DFT results

Q: What does HSE06 hybrid DFT give for MgC₂ (space group P4₂/mnm) (-0.8% biaxial strain in the (001) plane)?
A: The calculated minimum direct energy gap is 3.989 eV, the median optical excitation energy is 8.278 eV, the elastic strain energy is 1.278 meV/atom and the average of the two in-plane principal stresses (tension taken as positive) is -1.974 GPa.

Q: What does DFT (PBEsol) give for Ba₃CaHf₂S₈ (space group P-3m1)?
A: The E_f is -1.78 eV/atom.

Q: What does DFT-LDA give for SrZrFe₄Ge₄ (space group C2/m) (spins ferromagnetic)?
A: The calculated bandgap is 0.00 eV.

Q: What does PBEsol+DMFT give for VSnS₂Se₂ (space group P-3m1) (on the lattice of NbSnS2Se2)?
A: The maximum PM-phase persistent d-shell moment is 0.896 Bohr magnetons, the largest instantaneous d-shell magnetic moment is 1.970 Bohr magnetons and the QP mass enhancement is 1.866.

Q: What does HSE06 hybrid DFT give for HfMo₅ (space group Cmmm)?
A: The θD from the mean sound velocity is 419.8 K.

Task: estimate the PBEsol+DMFT result for C₁₆Co₂F₂₄Se₈ (space group P-1).
Answer: maximum PM-phase persistent d-shell moment 0.433 Bohr magnetons and largest instantaneous d-shell magnetic moment 1.405 Bohr magnetons

Q: What does SevenNet-l3i5 (machine-learned potential) give for Cd4PbTe5 (space group R-3m)?
A: The E_f is -0.32 eV/atom.

Task: estimate the r2SCAN+D4 result for SiO2 (space group P6322) (-2.4% uniaxial strain along [0001]).
Answer: calculated minimum direct energy gap 6.181 eV
Experimentally, unstrained SiO2 (P42/mnm) has an optical gap of 8.75 eV (single crystal, 290 K, optical absorption threshold).

Q: What does r2SCAN meta-GGA give for NiTi (space group P31m) (+1% uniaxial strain along [0001])?
A: The degree of spin polarisation around EF is 21.72 % and the max. atomic spin moment ms is 0.351 Bohr magnetons.

Q: What does r2SCAN meta-GGA give for Cd₃SSe₂ (space group P3m1) (+3.6% uniaxial strain along [0001])?
A: The calculated minimum direct energy gap is 0.961 eV.

Q: What does r2SCAN+D3(BJ) give for In₃TeS₂ (space group P-3m1)?
A: The V/N is 25.0 Å^3/atom.

Task: estimate the PET-MAD-S 1.6 (machine-learned potential) result for TaTi₃SiC₂ (space group Cmcm).
Answer: E_f -0.90 eV/atom